DFT results

At the LDA level, AuMnSc2C in P4/mmm, tetragonal (remark: not the ground state; doubtful) shows a G_Hill of 80.40 GPa, a modulus of elasticity (Hill average) of 206.7 GPa, a C11 of 299.2 GPa, a C12 of 45.23 GPa, a C13 of 87.35 GPa and a C33 of 445.9 GPa.
At the CHGNet 0.3.0 (machine-learned potential) level, CoCdOS in P4/nmm, tetragonal shows a G_Hill of 13.90 GPa, a modulus of elasticity (Hill average) of 37.66 GPa, a C11 of 78.44 GPa, a C12 of 63.48 GPa, a C13 of 21.79 GPa and a C33 of 50.10 GPa.
At the PET-OMAD-S (machine-learned potential) level, Ag8Ge in I4/mmm, tetragonal shows a G_Hill of 30.82 GPa, a modulus of elasticity (Hill average) of 84.30 GPa, a C11 of 157.2 GPa, a C12 of 67.85 GPa, a C13 of 93.66 GPa and a C33 of 130.3 GPa.
According to PET-OMat-S (machine-learned potential), In2Al3P4Sb in Imm2 (on the lattice of In2Al3As4Sb) has a G_Hill of 33.83 GPa, a modulus of elasticity (Hill average) of 79.09 GPa, a Voigt-Reuss-Hill Poisson ratio ν_VRH of 0.169, a polycrystalline longitudinal elastic wave velocity v_l of 4.994 km s⁻¹, a v_t (polycrystal) of 3.152 km s⁻¹ and a Debye temperature Θ_D from the average sound velocity of 343.7 K.
According to SevenNet-0 (machine-learned potential), K6H2ClF3 in Cm has a G_Hill of 10.09 GPa, a modulus of elasticity (Hill average) of 25.69 GPa, a Voigt-Reuss-Hill Poisson ratio ν_VRH of 0.273, a polycrystalline longitudinal elastic wave velocity v_l of 4.042 km s⁻¹, a v_t (polycrystal) of 2.260 km s⁻¹ and a Debye temperature Θ_D from the average sound velocity of 263.2 K.
According to SevenNet-l3i5 (machine-learned potential), Y2AsSb in R-3m, rhombohedral has a G_Hill of 32.84 GPa, a modulus of elasticity (Hill average) of 84.79 GPa, a C11 of 106.9 GPa, a C12 of 39.02 GPa, a C13 of 54.74 GPa and a C33 of 97.78 GPa.
At the MACE-MPA-0 (machine-learned potential) level, CaSrGeO4 in Cmcm, orthorhombic shows a G_Hill of 75.26 GPa, a modulus of elasticity (Hill average) of 189.2 GPa, a Voigt-Reuss-Hill Poisson ratio ν_VRH of 0.257, a polycrystalline longitudinal elastic wave velocity v_l of 6.854 km s⁻¹, a v_t (polycrystal) of 3.920 km s⁻¹ and a Debye temperature Θ_D from the average sound velocity of 554.3 K.
At the PET-MAD-S 1.6 (machine-learned potential) level, Ga2Zn3Se6 in R3, rhombohedral shows a G_Hill of 25.77 GPa, a modulus of elasticity (Hill average) of 64.71 GPa, a C11 of 77.03 GPa, a C12 of 29.23 GPa, a C13 of 21.12 GPa and a C33 of 101.8 GPa.
According to Stillinger-Weber (force field), Hg6S3SeTe2 in Cm, monoclinic has a G_Hill of 18.27 GPa, a modulus of elasticity (Hill average) of 49.29 GPa, a Voigt-Reuss-Hill Poisson ratio ν_VRH of 0.349, a polycrystalline longitudinal elastic wave velocity v_l of 3.135 km s⁻¹, a v_t (polycrystal) of 1.510 km s⁻¹ and a Debye temperature Θ_D from the average sound velocity of 166.0 K.
At the EAM (force field) level, Pt3MoTi4 in P4/mmm, tetragonal (remark: doubtful: it relaxed to a cell whose proportions differ from the given one's by over 8%) shows a G_Hill of 44.20 GPa, a modulus of elasticity (Hill average) of 122.0 GPa, a C11 of 192.3 GPa, a C12 of 153.3 GPa, a C13 of 161.8 GPa and a C33 of 192.7 GPa.
According to PET-OMAD-S (machine-learned potential), Y4SSe5 in C2/m, monoclinic has a G_Hill of 23.17 GPa, a modulus of elasticity (Hill average) of 58.42 GPa, a Voigt-Reuss-Hill Poisson ratio ν_VRH of 0.261, a polycrystalline longitudinal elastic wave velocity v_l of 3.853 km s⁻¹, a v_t (polycrystal) of 2.192 km s⁻¹ and a Debye temperature Θ_D from the average sound velocity of 242.0 K.
According to PET-OMat-S+D3(BJ) (machine-learned potential), SiF4 in I-43m has a G_Hill of 5.68 GPa, a modulus of elasticity (Hill average) of 14.49 GPa, a C11 of 14.80 GPa, a C12 of 8.75 GPa, a C44 of 8.65 GPa and a Voigt-Reuss-Hill Poisson ratio ν_VRH of 0.276.
At the MACE-MPA-0 (machine-learned potential) level, Y2CrRu2 in Immm (remark: doubtful: it relaxed to a cell whose proportions differ from the given one's by over 8%) shows a G_Hill of 33.24 GPa, a modulus of elasticity (Hill average) of 88.81 GPa, a Voigt-Reuss-Hill Poisson ratio ν_VRH of 0.336, a polycrystalline longitudinal elastic wave velocity v_l of 4.340 km s⁻¹, a v_t (polycrystal) of 2.158 km s⁻¹ and a Debye temperature Θ_D from the average sound velocity of 265.2 K.
According to SevenNet-0 (machine-learned potential), Au5Ir in Cmmm, orthorhombic has a G_Hill of 15.91 GPa, a modulus of elasticity (Hill average) of 46.15 GPa, a Voigt-Reuss-Hill Poisson ratio ν_VRH of 0.451, a polycrystalline longitudinal elastic wave velocity v_l of 3.077 km s⁻¹, a v_t (polycrystal) of 0.921 km s⁻¹ and a Debye temperature Θ_D from the average sound velocity of 120.7 K.
At the rVV10 level, CTe2 (carbon ditelluride) in Pa-3, cubic shows a G_Hill of 3.32 GPa, a modulus of elasticity (Hill average) of 9.01 GPa, a C11 of 14.33 GPa, a C12 of 8.65 GPa and a C44 of 3.68 GPa.
At the SevenNet-0 (machine-learned potential) level, NaFeHfTe4 in Cm shows a G_Hill of 9.36 GPa, a modulus of elasticity (Hill average) of 25.07 GPa, a Voigt-Reuss-Hill Poisson ratio ν_VRH of 0.339, a polycrystalline longitudinal elastic wave velocity v_l of 2.433 km s⁻¹, a v_t (polycrystal) of 1.200 km s⁻¹ and a Debye temperature Θ_D from the average sound velocity of 132.1 K.
According to PET-OMat-S (machine-learned potential), Mo2ZnMgN4 in P-3m1, trigonal has a G_Hill of 119.4 GPa, a modulus of elasticity (Hill average) of 308.4 GPa, a C11 of 492.2 GPa, a C12 of 158.7 GPa, a C13 of 87.24 GPa and a C33 of 569.5 GPa.
At the PET-OMat-S (machine-learned potential) level, Ru3TiHf in P4mm, tetragonal shows a G_Hill of 64.31 GPa, a modulus of elasticity (Hill average) of 172.3 GPa, a C11 of 252.9 GPa, a C12 of 136.8 GPa, a C13 of 141.7 GPa and a C33 of 264.2 GPa.
At the r2SCAN level, MgGeSe2 in P4/mmm, tetragonal shows a G_Hill of 45.15 GPa, a modulus of elasticity (Hill average) of 109.9 GPa, a C11 of 123.8 GPa, a C12 of 47.61 GPa, a C13 of 21.70 GPa and a C33 of 153.3 GPa.
At the r2SCAN level, RbNa2Li3P2 in R-3m shows a G_Hill of 13.48 GPa, a modulus of elasticity (Hill average) of 33.74 GPa, a C11 of 32.27 GPa, a C12 of 15.23 GPa and a C13 of 15.15 GPa.
At the MACE-MPA-0 (machine-learned potential) level, CaMgZnSi2 in I-4m2 shows a G_Hill of 31.59 GPa, a modulus of elasticity (Hill average) of 79.86 GPa, a C11 of 102.0 GPa, a C12 of 24.52 GPa, a C13 of 33.30 GPa and a C33 of 125.8 GPa.
According to PET-OMAD-S (machine-learned potential), InBa2 in P-62m, hexagonal has a G_Hill of 5.22 GPa, a modulus of elasticity (Hill average) of 14.17 GPa, a C11 of 20.50 GPa, a C12 of 15.87 GPa, a C13 of 13.48 GPa and a C33 of 23.05 GPa.
According to MACE-MPA-0 (machine-learned potential), Sn4NiAuPd2 in P-3m1, trigonal has a G_Hill of 27.82 GPa, a modulus of elasticity (Hill average) of 75.41 GPa, a C11 of 112.3 GPa, a C12 of 80.99 GPa, a C13 of 61.89 GPa and a C33 of 150.5 GPa.
According to SevenNet-l3i5 (machine-learned potential), SnZn6Sc6Ge2 in C2/m, monoclinic has a G_Hill of 28.63 GPa, a modulus of elasticity (Hill average) of 77.49 GPa, a Voigt-Reuss-Hill Poisson ratio ν_VRH of 0.353, a polycrystalline longitudinal elastic wave velocity v_l of 4.716 km s⁻¹, a v_t (polycrystal) of 2.246 km s⁻¹ and a Debye temperature Θ_D from the average sound velocity of 286.7 K.
In the lab, CuAl2 (I4/mcm) shows a shear modulus of 41.4 GPa (4.2 K, ultrasonic pulse-echo) and a Young's modulus of 105 GPa (body-centred tetragonal). At the PET-OMAD-S (machine-learned potential) level, theta-CuAl2 shows a G_Hill of 35.33 GPa, a modulus of elasticity (Hill average) of 94.94 GPa, a C11 of 150.9 GPa, a C12 of 76.37 GPa, a C13 of 75.62 GPa and a C33 of 154.9 GPa.
At the MACE-MPA-0 (machine-learned potential) level, Cu3V in P63/mmc, hexagonal (on the lattice of VPd3) shows a G_Hill of 31.74 GPa, a modulus of elasticity (Hill average) of 78.99 GPa, a C11 of 95.89 GPa, a C12 of 40.86 GPa, a C13 of 17.63 GPa and a C33 of 119.0 GPa.
At the PET-OMAD-S (machine-learned potential) level, Mo6Nb in Fmmm, orthorhombic shows a G_Hill of 85.28 GPa, a modulus of elasticity (Hill average) of 229.0 GPa, a Voigt-Reuss-Hill Poisson ratio ν_VRH of 0.342, a polycrystalline longitudinal elastic wave velocity v_l of 5.917 km s⁻¹, a v_t (polycrystal) of 2.897 km s⁻¹ and a Debye temperature Θ_D from the average sound velocity of 387.6 K.
According to MACE-MPA-0 (machine-learned potential), TiNi4Au in F-43m has a G_Hill of 77.93 GPa, a modulus of elasticity (Hill average) of 206.4 GPa, a C11 of 287.2 GPa, a C12 of 150.5 GPa, a C44 of 85.07 GPa and a Voigt-Reuss-Hill Poisson ratio ν_VRH of 0.325.
At the PBEsol level, CsLaSeTe in R3m, rhombohedral shows a G_Hill of 16.61 GPa, a modulus of elasticity (Hill average) of 42.15 GPa, a C11 of 53.62 GPa, a C12 of 16.93 GPa and a C13 of 20.26 GPa.
According to PET-OMAD-S (machine-learned potential), GaIn2Mg3Ba3 in P-62m, hexagonal has a G_Hill of 9.80 GPa, a modulus of elasticity (Hill average) of 26.11 GPa, a C11 of 33.07 GPa, a C12 of 17.85 GPa, a C13 of 25.54 GPa and a C33 of 35.41 GPa.
At the r2SCAN level, AlCdAsTe in R3m, rhombohedral (on the lattice of CdAlSbTe) shows a G_Hill of 22.72 GPa, a modulus of elasticity (Hill average) of 54.09 GPa, a C11 of 56.88 GPa, a C12 of 11.64 GPa and a C13 of 12.27 GPa.
According to PET-OMAD-S (machine-learned potential), Cu2HgGeSeS2Te in Cm has a G_Hill of 21.50 GPa, a modulus of elasticity (Hill average) of 57.94 GPa, a Voigt-Reuss-Hill Poisson ratio ν_VRH of 0.347, a polycrystalline longitudinal elastic wave velocity v_l of 3.828 km s⁻¹, a v_t (polycrystal) of 1.853 km s⁻¹ and a Debye temperature Θ_D from the average sound velocity of 220.5 K.